Li (Fm-3m) was studied in PBEsol, where its DOS near EF (about ±0.2 eV) equals 0.499 states/eV per atom, its average electron speed at the Fermi level equals 7.926 10⁵ m/s, its Voigt–Reuss–Hill shear modulus equals 5.66 GPa, its isotropic Young's modulus in the Voigt–Reuss–Hill (VRH) scheme equals 14.90 GPa, its c11 equals 16.05 GPa and its c12 equals 12.32 GPa. Experiment gives Li (Im-3m) a shear modulus of 4.4 GPa (Voigt-Reuss-Hill average of measured elastic constants). Experiment gives Li (bcc, Im-3m) a Young's modulus of 11.47 GPa (83 K).
SbBN2 (P-4m2) (on the lattice of AlBN2) was studied in SCAN, where its DOS near EF (about ±0.2 eV) equals 0.329 states/eV per atom and its average electron speed at the Fermi level equals 4.245 10⁵ m/s.
Within PBEsol, W (Im-3m) (-3% biaxial strain in the (001) plane) is found to have a DOS near EF (about ±0.2 eV) of 0.479 states/eV per atom, an average electron speed at the Fermi level of 8.538 10⁵ m/s, a directionally averaged bare plasma frequency of 8.334 eV, an intraband plasma frequency ωp (E ∥ ab) of 8.432 eV, an ωp ∥ c of 8.135 eV and a product of resistivity and electron mean free path, averaged over directions of 6.895 10⁻¹⁶ Ω m². As measured, W (Im-3m) has a product of resistivity and mean free path of 10.1 10⁻¹⁶ Ω m² (film, by Fuchs' model, Fuchs-Sondheimer fit of resistivity against thickness). As measured, unstrained W (Im-3m) has a plasma energy of 6.4 eV and a plasma energy of 6.41 eV (Drude fit by eye to infrared optical constants).
bcc V was studied in r2SCAN, where its DOS near EF (about ±0.2 eV) equals 1.726 states/eV per atom and its average electron speed at the Fermi level equals 4.031 10⁵ m/s.
B1 ScN (external pressure of 1.5 GPa) was studied in PBE, where its DOS near EF (about ±0.2 eV) equals 0.024 states/eV per atom.
ZrNb2CN2 (I4/mmm) was studied in WC, where its DOS near EF (about ±0.2 eV) equals 0.392 states/eV per atom.
Within optB88-vdW, WMoGe2Si2 (P4/mmm) is found to have a DOS near EF (about ±0.2 eV) of 0.176 states/eV per atom.
Heusler ScNi2Sn was studied in LDA, where its DOS near EF (about ±0.2 eV) equals 0.608 states/eV per atom and its average electron speed at the Fermi level equals 3.824 10⁵ m/s.